Simulation summary

According to MACE-MPA-0 (machine-learned potential), TiNiSi2 (space group P4/mmm) has a G<sub>H</sub> of 65.39 GPa, a Young's modulus (Voigt–Reuss–Hill average) of 175.7 GPa, a stiffness matrix element C11 of 247.0 GPa, a stiffness matrix element C12 of 164.3 GPa, a stiffness matrix element C13 of 148.4 GPa and a stiffness matrix element C33 of 268.9 GPa.
At the MACE-MPA-0 (machine-learned potential) level, NaLiTa<sub>2</sub>O<sub>6</sub> (space group R3, No. 146) shows a G<sub>H</sub> of 36.38 GPa, a Young's modulus (Voigt–Reuss–Hill average) of 93.22 GPa, a stiffness matrix element C11 of 200.7 GPa, a stiffness matrix element C12 of 90.25 GPa, a stiffness matrix element C13 of 18.80 GPa and a stiffness matrix element C33 of 80.03 GPa.
At the GGA-PBEsol level, Si shows a G<sub>H</sub> of 61.20 GPa, a Young's modulus (Voigt–Reuss–Hill average) of 150.8 GPa, a stiffness matrix element C11 of 156.1 GPa, a stiffness matrix element C12 of 62.36 GPa, a stiffness matrix element C44 of 73.15 GPa and a ν<sub>H</sub> of 0.232. In experiments on it, the shear modulus is 63.7 GPa (300 K), the Young's modulus is 161 GPa (polycrystal, approximate value), the C11 is 165.7 GPa (cubic, single crystal), the C12 is 65.23 GPa (diamond cubic, single crystal), the C44 is 79 GPa (A4 (diamond), single crystal) and the Poisson's ratio is 0.22 (polycrystal, polysilicon).
According to GFN1-xTB (tight binding), Al<sub>6</sub>SbAs<sub>4</sub>P (space group Cm, No. 8) has a G<sub>H</sub> of 27.76 GPa, a Young's modulus (Voigt–Reuss–Hill average) of 73.43 GPa, an ω<sub>max</sub>(Γ) of the simulation cell of 409.3 cm-1, a ν<sub>H</sub> of 0.323, an empirically estimated Vickers hardness of 4.192 GPa and a longitudinal sound velocity v<sub>l</sub> (polycrystalline) of 5.247 km s⁻¹.
At the SevenNet-0+D3(BJ) (machine-learned potential) level, Y<sub>2</sub>TaNbO<sub>8</sub> (space group P2, No. 3) shows a G<sub>H</sub> of 63.20 GPa, a Young's modulus (Voigt–Reuss–Hill average) of 165.3 GPa, an ω<sub>max</sub>(Γ) of the simulation cell of 782.3 cm-1, an enthalpy of mixing ΔH<sub>mix</sub> from the P2/c end members YNbO<sub>4</sub> and YTaO<sub>4</sub> of 0.738 meV atom⁻¹, a ν<sub>H</sub> of 0.307 and a longitudinal sound velocity v<sub>l</sub> (polycrystalline) of 5.929 km s⁻¹.
According to GFN1-xTB (tight binding), ordered Sn<sub>0.375</sub>Si<sub>0.625</sub> (space group P-43m, No. 215) has a G<sub>H</sub> of 25.67 GPa, a Young's modulus (Voigt–Reuss–Hill average) of 68.90 GPa, an ω<sub>max</sub>(Γ) of the simulation cell of 436.5 cm-1, an enthalpy of mixing ΔH<sub>mix</sub> with respect to pure Fd-3m silicon and Fd-3m tin of 144.7 meV atom⁻¹, a ν<sub>H</sub> of 0.342 and an empirically estimated Vickers hardness of 3.876 GPa.
At the GGA-PBEsol level, Hg4TeS3 (space group P-43m) shows a G<sub>H</sub> of 13.80 GPa, a Young's modulus (Voigt–Reuss–Hill average) of 38.15 GPa, an ω<sub>max</sub>(Γ) of the simulation cell of 246.7 cm-1, an enthalpy of mixing ΔH<sub>mix</sub> from the F-43m end members HgTe and HgS of 24.06 meV atom⁻¹, a ν<sub>H</sub> of 0.383 and a longitudinal sound velocity v<sub>l</sub> (polycrystalline) of 3.069 km s⁻¹.
At the LDA level, 3C-SiC (space group F-43m, No. 216) shows a G<sub>H</sub> of 192.0 GPa, a Young's modulus (Voigt–Reuss–Hill average) of 449.5 GPa, a stiffness matrix element C11 of 399.7 GPa, a stiffness matrix element C12 of 141.3 GPa, a stiffness matrix element C44 of 250.4 GPa and a ν<sub>H</sub> of 0.171. In experiments on SiC (F-43m), the shear modulus is 168 GPa (β, ZnS type), the Young's modulus is 400 GPa (β, ceramic), the C11 is 395 GPa (3C, single crystal), the C12 is 142 GPa (β, single crystal, 298 K), the C44 is 236 GPa and the Poisson's ratio is 0.14 (3C (β)).
According to GGA-PBEsol, ordered ScAs<sub>0.75</sub>P<sub>0.25</sub> (space group Pm-3m, No. 221) has a G<sub>H</sub> of 59.44 GPa, a Young's modulus (Voigt–Reuss–Hill average) of 147.7 GPa, an ω<sub>max</sub>(Γ) of the simulation cell of 276.2 cm-1, an enthalpy of mixing ΔH<sub>mix</sub> from the Fm-3m end members ScAs and ScP of 8.522 meV atom⁻¹, a ν<sub>H</sub> of 0.243 and a longitudinal sound velocity v<sub>l</sub> (polycrystalline) of 6.127 km s⁻¹.
At the PET-OMat-S (machine-learned potential) level, Ni<sub>3</sub>In<sub>2</sub>Bi<sub>2</sub> (space group C2/m, No. 12) shows a G<sub>H</sub> of 33.11 GPa, a Young's modulus (Voigt–Reuss–Hill average) of 87.74 GPa, a ν<sub>H</sub> of 0.325, a longitudinal sound velocity v<sub>l</sub> (polycrystalline) of 3.580 km s⁻¹, a polycrystalline transverse sound velocity of 1.822 km s⁻¹ and a Debye temperature Θ<sub>D</sub> from the average sound velocity of 225.5 K.
According to PET-OMat-S (machine-learned potential), ordered YbSe<sub>0.25</sub>S<sub>0.75</sub> (space group Pm-3m, No. 221) has a G<sub>H</sub> of 34.17 GPa, a Young's modulus (Voigt–Reuss–Hill average) of 90.53 GPa, an ω<sub>max</sub>(Γ) of the simulation cell of 260.4 cm-1, an enthalpy of mixing ΔH<sub>mix</sub> from the Fm-3m end members YbSe and YbS of 22.74 meV atom⁻¹, a ν<sub>H</sub> of 0.325 and a longitudinal sound velocity v<sub>l</sub> (polycrystalline) of 3.860 km s⁻¹.
According to MACE-MPA-0+D3(BJ) (machine-learned potential), ZnCdBi<sub>4</sub>O<sub>12</sub> (space group Pm, No. 6) has a G<sub>H</sub> of 39.03 GPa, a Young's modulus (Voigt–Reuss–Hill average) of 102.1 GPa, an ω<sub>max</sub>(Γ) of the simulation cell of 662.4 cm-1, an enthalpy of mixing ΔH<sub>mix</sub> from the Pmn21 end members ZnBi<sub>2</sub>O<sub>6</sub> and CdBi<sub>2</sub>O<sub>6</sub> of 4.425 meV atom⁻¹, a ν<sub>H</sub> of 0.308 and a longitudinal sound velocity v<sub>l</sub> (polycrystalline) of 4.227 km s⁻¹.
According to MACE-MPA-0+D3(BJ) (machine-learned potential), Ti<sub>4</sub>Co<sub>4</sub>SbAs<sub>3</sub> (space group P-43m, No. 215) has a G<sub>H</sub> of 81.78 GPa, a Young's modulus (Voigt–Reuss–Hill average) of 215.1 GPa, an ω<sub>max</sub>(Γ) of the simulation cell of 302.8 cm-1, an enthalpy of mixing ΔH<sub>mix</sub> from the F-43m end members TiCoSb and TiCoAs of 11.28 meV atom⁻¹, a ν<sub>H</sub> of 0.315 and a longitudinal sound velocity v<sub>l</sub> (polycrystalline) of 6.534 km s⁻¹.
According to GGA-PBE, Cd3SSeTe (space group Cm) has a G<sub>H</sub> of 14.99 GPa, a Young's modulus (Voigt–Reuss–Hill average) of 40.37 GPa, a ν<sub>H</sub> of 0.346, a longitudinal sound velocity v<sub>l</sub> (polycrystalline) of 3.491 km s⁻¹ and a polycrystalline transverse sound velocity of 1.693 km s⁻¹.
At the rigid-ion Morse (force field) level, Ba<sub>2</sub>SrSn<sub>3</sub>O<sub>9</sub> (space group P-3m1, No. 164) shows a G<sub>H</sub> of 91.86 GPa, a Young's modulus (Voigt–Reuss–Hill average) of 229.9 GPa, an ω<sub>max</sub>(Γ) of the simulation cell of 808.4 cm-1, an enthalpy of mixing ΔH<sub>mix</sub> from the Pm-3m end members BaSnO<sub>3</sub> and SrSnO<sub>3</sub> of 1.451 meV atom⁻¹, a ν<sub>H</sub> of 0.251 and a longitudinal sound velocity v<sub>l</sub> (polycrystalline) of 6.336 km s⁻¹.
At the GFN1-xTB (tight binding) level, In2GaAl3P6 (space group P31m) shows a G<sub>H</sub> of 32.54 GPa, a Young's modulus (Voigt–Reuss–Hill average) of 84.53 GPa, an ω<sub>max</sub>(Γ) of the simulation cell of 366.2 cm-1, an enthalpy of mixing ΔH<sub>mix</sub> from the P3m1 end members GaAlP<sub>2</sub> and InAlP<sub>2</sub> of -38.68 meV atom⁻¹, a ν<sub>H</sub> of 0.299 and an empirically estimated Vickers hardness of 4.914 GPa.
At the PET-OMat-S (machine-learned potential) level, ZnCd3Te2Se2 (space group Cmm2) shows a G<sub>H</sub> of 16.26 GPa, a Young's modulus (Voigt–Reuss–Hill average) of 43.02 GPa, an ω<sub>max</sub>(Γ) of the simulation cell of 169.4 cm-1 and an enthalpy of mixing ΔH<sub>mix</sub> from the P-43m end members ZnCd<sub>3</sub>Te<sub>4</sub> and ZnCd<sub>3</sub>Se<sub>4</sub> of 13.90 meV atom⁻¹.
At the GGA-PBEsol level, FeTeO4F (space group C2/c) (remark: not the ground state) shows a G<sub>H</sub> of 26.89 GPa, a Young's modulus (Voigt–Reuss–Hill average) of 66.44 GPa, a largest local spin magnetic moment μ<sub>spin</sub> of 3.793 μ_B, a ν<sub>H</sub> of 0.235, a longitudinal sound velocity v<sub>l</sub> (polycrystalline) of 4.176 km s⁻¹ and a polycrystalline transverse sound velocity of 2.457 km s⁻¹.
According to SevenNet-0 (machine-learned potential), Hf<sub>4</sub>Ta<sub>2</sub>In<sub>5</sub> (space group C2/c, No. 15) has a G<sub>H</sub> of 33.34 GPa, a Young's modulus (Voigt–Reuss–Hill average) of 91.26 GPa, an ω<sub>max</sub>(Γ) of the simulation cell of 190.6 cm-1 and an enthalpy of mixing ΔH<sub>mix</sub> from the P63/mmc end members Ta<sub>6</sub>In<sub>5</sub> and Hf<sub>6</sub>In<sub>5</sub> of -21.98 meV atom⁻¹.
At the GGA-PBEsol level, KNaSe (space group F-43m, No. 216) shows a G<sub>H</sub> of 7.85 GPa, a Young's modulus (Voigt–Reuss–Hill average) of 20.90 GPa and an enthalpy of mixing ΔH<sub>mix</sub> from the Fm-3m end members K<sub>2</sub>Se and Na<sub>2</sub>Se of 46.08 meV atom⁻¹.
At the r²SCAN level, ScAlN2 (space group P4/mmm) shows a G<sub>H</sub> of 183.9 GPa, a Young's modulus (Voigt–Reuss–Hill average) of 436.4 GPa, an enthalpy of mixing ΔH<sub>mix</sub> from the Fm-3m end members ScN and AlN of 221.2 meV atom⁻¹, a ν<sub>H</sub> of 0.186, a longitudinal sound velocity v<sub>l</sub> (polycrystalline) of 10.75 km s⁻¹ and a polycrystalline transverse sound velocity of 6.675 km s⁻¹.
According to MACE-MPA-0 (machine-learned potential), Co3Ni2Si10 (space group C2/m) has a G<sub>H</sub> of 67.24 GPa and a Young's modulus (Voigt–Reuss–Hill average) of 180.3 GPa.
According to optB88-vdW, ordered GeS<sub>0.5</sub>Se<sub>0.5</sub> (space group Pmn2<sub>1</sub>, No. 31) has a G<sub>H</sub> of 17.08 GPa, a Young's modulus (Voigt–Reuss–Hill average) of 42.58 GPa and a ν<sub>H</sub> of 0.246.
According to PET-OMAD-S (machine-learned potential), Ga<sub>7</sub>P<sub>4</sub>Sb<sub>3</sub> (space group R3, No. 146) has a G<sub>H</sub> of 37.19 GPa, a Young's modulus (Voigt–Reuss–Hill average) of 93.54 GPa, a stiffness matrix element C11 of 120.5 GPa, a stiffness matrix element C12 of 39.12 GPa, a stiffness matrix element C13 of 32.22 GPa and a stiffness matrix element C33 of 130.2 GPa.
According to Stillinger-Weber (force field), Cd<sub>3</sub>HgSTeSe<sub>2</sub> (space group Cm, No. 8) has a G<sub>H</sub> of 26.39 GPa, a Young's modulus (Voigt–Reuss–Hill average) of 67.76 GPa, an ω<sub>max</sub>(Γ) of the simulation cell of 339.1 cm-1, an enthalpy of mixing ΔH<sub>mix</sub> from the R3m end members Cd<sub>3</sub>HgSTe<sub>3</sub> and Cd<sub>3</sub>HgSSe<sub>3</sub> of 9.017 meV atom⁻¹, a ν<sub>H</sub> of 0.284 and a longitudinal sound velocity v<sub>l</sub> (polycrystalline) of 3.745 km s⁻¹.
According to MACE-MPA-0 (machine-learned potential), Mg<sub>4</sub>Ni<sub>3</sub> (space group C2/m, No. 12) has a G<sub>H</sub> of 24.53 GPa, a Young's modulus (Voigt–Reuss–Hill average) of 65.66 GPa, a ν<sub>H</sub> of 0.338, a longitudinal sound velocity v<sub>l</sub> (polycrystalline) of 5.030 km s⁻¹, a polycrystalline transverse sound velocity of 2.487 km s⁻¹ and a Debye temperature Θ<sub>D</sub> from the average sound velocity of 327.5 K.
According to PET-OMat-S (machine-learned potential), Co<sub>4</sub>CuAg<sub>3</sub> (space group P-6m2, No. 187) has a G<sub>H</sub> of 45.39 GPa, a Young's modulus (Voigt–Reuss–Hill average) of 121.9 GPa, a stiffness matrix element C11 of 204.9 GPa, a stiffness matrix element C12 of 114.0 GPa, a stiffness matrix element C13 of 78.48 GPa and a stiffness matrix element C33 of 214.2 GPa.
At the PET-OMat-S (machine-learned potential) level, Rb<sub>4</sub>MoSeS<sub>3</sub> (space group R3m, No. 160) shows a G<sub>H</sub> of 6.83 GPa, a Young's modulus (Voigt–Reuss–Hill average) of 17.47 GPa, an ω<sub>max</sub>(Γ) of the simulation cell of 352.4 cm-1, an enthalpy of mixing ΔH<sub>mix</sub> from the P-43m end members Rb<sub>4</sub>MoS<sub>4</sub> and Rb<sub>4</sub>MoSe<sub>4</sub> of 0.450 meV atom⁻¹, a ν<sub>H</sub> of 0.280 and a longitudinal sound velocity v<sub>l</sub> (polycrystalline) of 2.645 km s⁻¹.
At the GGA-PBE level, ordered Ta<sub>0.5</sub>Nb<sub>0.5</sub>P (space group Cm, No. 8) shows a G<sub>H</sub> of 112.4 GPa, a Young's modulus (Voigt–Reuss–Hill average) of 283.3 GPa, a ν<sub>H</sub> of 0.260, a longitudinal sound velocity v<sub>l</sub> (polycrystalline) of 6.300 km s⁻¹, a polycrystalline transverse sound velocity of 3.586 km s⁻¹ and a Debye temperature Θ<sub>D</sub> from the average sound velocity of 471.4 K.
At the SevenNet-l3i5 (machine-learned potential) level, Nb<sub>3</sub>W<sub>2</sub>C<sub>2</sub>N<sub>3</sub> (space group P3m1, No. 156) shows a G<sub>H</sub> of 141.5 GPa, a Young's modulus (Voigt–Reuss–Hill average) of 373.1 GPa, a stiffness matrix element C11 of 528.6 GPa, a stiffness matrix element C12 of 263.5 GPa, a stiffness matrix element C13 of 222.8 GPa and a stiffness matrix element C33 of 614.1 GPa.
According to PBE+D3(BJ), ordered Hf<sub>0.5</sub>Zr<sub>0.5</sub>Cl<sub>4</sub> (space group P2, No. 3) has a G<sub>H</sub> of 6.15 GPa, a Young's modulus (Voigt–Reuss–Hill average) of 15.52 GPa, an ω<sub>max</sub>(Γ) of the simulation cell of 391.4 cm-1 and an enthalpy of mixing ΔH<sub>mix</sub> from the P2/c end members HfCl<sub>4</sub> and ZrCl<sub>4</sub> of -0.085 meV atom⁻¹.
According to r²SCAN, CsNbO3 (space group Pm-3m) has a G<sub>H</sub> of 122.6 GPa, a Young's modulus (Voigt–Reuss–Hill average) of 300.3 GPa, a stiffness matrix element C11 of 350.0 GPa, a stiffness matrix element C12 of 98.00 GPa, a stiffness matrix element C44 of 120.3 GPa and a ν<sub>H</sub> of 0.225.